Calculated properties

[PBEsol] V4AgGaC2 in P-6m2, nitrogen on the carbon site (N_{C}), substitution level 1/8: average DOS within approximately ±0.4 eV of the Fermi level = 0.589 states/eV per atom
[r²SCAN] NiPd5InSn in Amm2: average volume per atom = 15.6 Å^3/atom
[r²SCAN] ZrTiN2 in P-3m1, neutral titanium-site vacancy (V_{Ti}), cell size N_atoms = 32: average DOS within approximately ±0.4 eV of the Fermi level = 0.316 states/eV per atom
[PBEsol] In2GaAl3P6 in P3m1, neutral indium-site vacancy (V_{In}) (site 2 of 2), cell size N_atoms = 36 (remark: doubtful): total spin moment per cell = 0.086 Bohr magnetons, largest on-site spin moment = 0.009 Bohr magnetons
[r²SCAN] Rh (0001) surface in R-3m, 19.6 Å thick: surface formation energy = 2.14 J m-2
[TM] Ni in Fm-3m, Sn substituting for Ni, 1 in 27: average DOS within approximately ±0.4 eV of the Fermi level = 1.332 states/eV per atom, spin polarisation near the Fermi level = -64.09 %, largest on-site spin moment = 0.679 Bohr magnetons
[HSE12] MgZnSi2O6 (110) surface in C2/c, 12.9 Å thick: CBM depth below vacuum = 2.81 eV
[PBEsol] Cd3Zn3Te3SSe2 in Cm: Debye temperature (elastic) = 206.2 K, hole effective mass m_h* harmonically averaged over directions = 0.159 m0
[r²SCAN] YZnPS, bromine on the sulfur site (Br_{S}) in a sheet, substitution level 1/8: a = 4.041 Å, distance between the outermost atomic planes = 9.673 Å, mean distance between the dopant and its 3 nearest neighbours = 2.906 Å, relative change in area per atom = 0.887 %
[MACE-MPA-0 (machine-learned potential)] Pt3Cu2Al3 in P4mm, neutral aluminum-site vacancy (V_{Al}) (next to 4 Al, 4 Cu and 4 Pt), 32-atom supercell, referenced to the pure elements: ΔE_f = 1.72 eV
[HSE06] Nb6WIr in Amm2, tin on the niobium site (Sn_{Nb}) (site 2 of 4), 8.33% Sn-doped: average DOS within approximately ±0.4 eV of the Fermi level = 0.509 states/eV per atom
[PBEsol] In4GaP4As in I-4m2, neutral In vacancy (next to 2 As and 2 P), 30-atom cell: calculated widest gap in the density of states around E_F = 0.313 eV, calculated energy gap between occupied and unoccupied states = 0.000 eV
[r²SCAN] Ta2WMoSe8 in P1, neutral Mo-on-Se antisite (site 7 of 8), 24-atom cell: average DOS within approximately ±0.4 eV of the Fermi level = 0.322 states/eV per atom
[PBEsol] BaHfN2 in P4/nmm, In substituting for Hf, 1 in 8: calculated widest gap in the density of states around E_F = 1.509 eV, calculated energy gap between occupied and unoccupied states = 0.000 eV [expt.: undoped BaHfN2 (P4/nmm): band gap = 2.17 eV (polycrystal, optical absorption edge)]
[LDA] SrGa4O7 in C2/c (remark: doubtful: it includes the strain energy of another functional's geometry): enthalpy of formation = -2.27 eV per atom
[LDA] BeCN2 (100) surface in I-4m2, 11.8 Å thick: CBM depth below vacuum = 2.37 eV
[r2SCAN+SOC] HfNi2Si2 in I4/mmm: average DOS within approximately ±0.4 eV of the Fermi level = 0.525 states/eV per atom
[HISS] RbHgSbSe3 in P21/c, (001) surface, 12.6 Å film: E_vac − E_VBM = 4.87 eV
[HSE06] RuAgCu2, slab cut parallel to the (11-20) plane, film thickness ~8 Å (remark: doubtful): work function Φ = 4.14 eV
[PBEsol+DMFT] VNbO4 (001) surface in P2/c, 5.0 Å thick: calculated band gap = 1.15 eV
[HSE06] IrCuB (010) surface in Fdd2, 9.9 Å thick: average DOS within approximately ±0.2 eV of the Fermi level = 0.202 states/eV per atom
[r²SCAN] Hf5ZrRu6 in Cmmm: a = 4.576 Å, b-axis length = 13.73 Å, c-axis length = 6.463 Å, mass density = 13.00 g/cm^3, average nearest-neighbor distance ⟨d_NN⟩ = 2.795 Å, shortest interatomic distance = 2.792 Å
[PBEsol] Ta6CrAlC4 in P-6m2, neutral Ta vacancy (site 1 of 3), 48-atom cell: average DOS within approximately ±0.4 eV of the Fermi level = 0.403 states/eV per atom
[r2SCAN+SOC] Hf6TiC5N2 in Cm, neutral hafnium-site vacancy (V_{Hf}) (site 6 of 6), 42-atom supercell, referenced to the pure elements (remark: doubtful: it includes the strain energy of another functional's geometry): ΔE_f = 6.47 eV
[HSE06] BaAl2O4 in P6322: calculated widest gap in the density of states around E_F = 5.603 eV, calculated energy gap between occupied and unoccupied states = 5.603 eV [expt.: BaAl2O4 (P63): optical gap = 6.5 eV (roughly, at 10 K, by ultraviolet excitation spectroscopy, on a powder)]
[HISS] BSe in R3m, 2D sheet, 4L: calculated band gap = 3.41 eV
[r²SCAN] Ca2LaAl9 in C2/m: average DOS within approximately ±0.4 eV of the Fermi level = 0.417 states/eV per atom
[PBEsol+DMFT] LaTiGe in P4/nmm, (100) surface, 4.1 Å film: largest persistent d-electron local moment in the paramagnet = 0.717 Bohr magnetons, largest instantaneous d-shell magnetic moment = 1.763 Bohr magnetons, QP mass enhancement = 1.504
[HSE06] PdAu5In2 in Pbam: average DOS within approximately ±0.4 eV of the Fermi level = 0.282 states/eV per atom
[HSE06] Ba2FeBiO6 (110) surface in Fm-3m, 8.7 Å thick (remark: not the ground state): E_vac − E_VBM = 5.76 eV
[PBEsol] Cu4CrSe4 in I-42m: average DOS within approximately ±0.4 eV of the Fermi level = 0.440 states/eV per atom, spin polarisation near the Fermi level = 90.75 %, largest on-site spin moment = 2.307 Bohr magnetons
[AM05] Ga2Al4As3Sb3 in Pm, neutral arsenic-site vacancy (V_{As}) (site 2 of 3), 24-atom supercell, referenced to the pure elements (remark: doubtful: it includes the strain energy of another functional's geometry): ΔE_f = 3.31 eV